BaFe<sub>2</sub>ZrO<sub>6</sub> (P4/mmm); PET-OMat-S (machine-learned potential); average volume per atom: 12 A^3/atom
NbTlAlAs<sub>2</sub> (P-4m2); DFT-PBEsol; average volume per atom: 23 A^3/atom
2H-carborundum (P6<sub>3</sub>mc), +0.5% biaxial strain in the (0001) plane; DFT (LDA); average volume per atom: 10 A^3/atom [measured: unstrained SiC (P63mc): volume 10.34 Å³/atom (diffraction)]
wurtzite cadmium monosulfide (P6<sub>3</sub>mc); AM05; average volume per atom: 25 A^3/atom [measured: volume 25.12 Å³/atom (diffraction)]